DFT results

Calculations on HgInPTe (R3m) with DFT (PBEsol) yield a lowest optical phonon at the zone centre (negative if imaginary) of 27.69 cm⁻¹.

Calculations on ScRhBr6 (#5) with N12 (remark: doubtful) yield a hole mass (harmonic mean over directions) of 3.175 m_e.

Calculations on CuAg3 (#221) with HSE06 hybrid DFT (remark: doubtful) yield a mean Fermi velocity of 10.76 10⁵ m/s.

With PET-OMat-S (machine-learned potential), we obtain for PdAuNiIn (Pmmm) an energy of formation of -0.25 eV/atom.

With DFT (PBEsol), we obtain for B2 AgSc (#221) a bulk modulus of 92 GPa.

Calculations on CdCs2O2 (#139) with r2SCAN meta-GGA yield a density of 4.770 g/cm³, a mean distance to the nearest neighbour of 2.366 Å, a lattice constant a of 4.391 Å, a lattice constant c of 14.82 Å and a mean distance from the Cs site to its 5 nearest neighbours of 3.109 Å.

With r2SCAN meta-GGA, we obtain for NaLiRaSnSe4 (I-4) (+1.2% uniaxial strain along [001]) a lowest optical phonon at the zone centre (negative if imaginary) of 56.06 cm⁻¹, a mean electronic relative permittivity of 4.944, a long-wavelength refractive index (mean over directions) of 2.224 and a birefringence (extraordinary less ordinary index) of -0.006.

Calculations on ordered KCaP0.5As0.5 (#99) with DFT (PBEsol) yield a static permittivity of 15.9.

With r2SCAN meta-GGA, we obtain for Al2BP3 (#44) (+0.75% biaxial strain in the (001) plane) an energy relative to the unstrained cell of 1.096 meV/atom and a mean in-plane stress, positive in tension of 1.379 GPa.

With DFT (PBEsol), we obtain for Mg2Ba2P2O (#139) a volume of 21.8 Å³/atom.

Experiment gives AgGaSe2 (I-42d) a = 5.991, c = 10.885 Å (chalcopyrite, 301 K, X-ray powder diffraction) and a density of 5.7 g/cm³ (chalcopyrite, 298 K). With r2SCAN meta-GGA, we obtain for chalcopyrite silver gallium diselenide (#122) a lattice constant a of 6.009 Å, a lattice constant c of 11.01 Å, a density of 5.604 g/cm³, a mean distance to the nearest neighbour of 2.480 Å and a shortest distance from Ag to another atom of 2.650 Å.

With DFT (PBEsol), we obtain for In2C3N6 (#12) a volume of 11.5 Å³/atom.

Calculations on CaSF (C2/m) with PET-MAD-S 1.6 (machine-learned potential) yield a bulk modulus of 64 GPa.

With r2SCAN meta-GGA, we obtain for V2PbSrO8 (#147) (remark: doubtful: two programs disagree under PBEsol) a hole mass (harmonic mean over directions) of 3.011 m_e.

Calculations on In2H2I3Br (#42) with r2SCAN meta-GGA yield a density of 4.451 g/cm³, a mean distance to the nearest neighbour of 2.227 Å, a lattice constant a of 8.035 Å, a lattice constant b of 11.31 Å, a lattice constant c of 11.37 Å and a mean distance from the In site to its 8 nearest neighbours of 3.605 Å.

With DFT (PBEsol), we obtain for TiZr2MoN4 (#65) a lowest optical phonon at the zone centre (negative if imaginary) of 54.08 cm⁻¹.

Calculations on K3GeSe3 (#12) (-3.6% biaxial strain in the (010) plane, other dimensions held) with r2SCAN meta-GGA (remark: without LO-TO splitting) yield a top optical phonon of 309 cm-1.

With rVV10, we obtain for V2HfS2Se4 (#156) an elastic constant C13 of 19.34 GPa, an elastic constant C33 of 43.27 GPa, an elastic constant C44 of 13.74 GPa, a largest spin moment on one atom of 1.179 μB and a Poisson's ratio (Hill average) of 0.270.

In experiments on unstrained InSe (phase not stated), the band gap is 1.32 eV (0 K). Calculations on rock salt indium(II) selenide (+0.75% biaxial strain in the (001) plane) with HSE06 hybrid DFT yield a calculated band gap of 0.00 eV.

With DFT-LDA, we obtain for CdP2O6 (cadmium metaphosphate) (#162) a hole mass (harmonic mean over directions) of 1.336 m_e.

With HISS, we obtain for Ag4Mg2EuSr5 (#139) a net moment of 0.65 μB/atom.

Measurements on MgB2 (P6/mmm) find a volume of 9.68 Å³/atom (diffraction). With PET-OMAD-S (machine-learned potential), we obtain for AlB2-type magnesium diboride (#191) a volume of 9.5 Å³/atom.

With HSE06 hybrid DFT, we obtain for PtAg2BaSi (#107) a density of states within about 0.2 eV of the Fermi level of 0.401 states/eV per atom.

With r2SCAN meta-GGA, we obtain for BaCaAg2Sn2 (Imm2) a lattice constant a of 4.921 Å, a lattice constant b of 7.945 Å, a lattice constant c of 8.469 Å, a density of 6.325 g/cm³, a mean distance to the nearest neighbour of 3.007 Å and a shortest distance from Sn to its first shell of neighbours of 2.851 Å.

With DFT (PBEsol), we obtain for PbTi3 (#194) a lowest optical phonon at the zone centre (negative if imaginary) of 64.83 cm⁻¹.

With GW (G0W0@r²SCAN), we obtain for CdMg5S6 (#12) a calculated smallest direct gap of 3.535 eV.

With DFT-LDA, we obtain for ordered Mg0.5Cd0.25Zn0.25S (#160) an energy of formation of -1.09 eV/atom.

Calculations on GaZn2Co6V3 (#71) with r2SCAN meta-GGA yield a density of states within about 0.4 eV of the Fermi level of 0.534 states/eV per atom, a spin polarisation near the Fermi level of 51.17 %, a highest zone-centre vibration of the computed cell of 289.6 cm⁻¹, a largest spin moment on one atom of 0.988 μB and an energy of mixing from VCo2Ga and VCo2Zn in the Fm-3m structure of -0.345 meV/atom.

Calculations on BeHg6Te7 (R3m) with r²SCAN+D4 (remark: doubtful: it includes the strain energy of another functional's geometry) yield an energy of formation of -0.17 eV/atom.

Calculations on Al8CoFeTi2 (#139) (on the lattice of Mn2FeCoAl8) with DFT (PBEsol) yield a density of states within about 0.4 eV of the Fermi level of 0.496 states/eV per atom, a spin polarisation near the Fermi level of 9.85 % and a largest spin moment on one atom of 0.575 μB.

With HISS, we obtain for Ru2Nb3Hf (#123) a volume of 17.1 Å³/atom.

With DFT-LDA, we obtain for MgSc2Au (P4/mmm) an energy of formation of -0.46 eV/atom.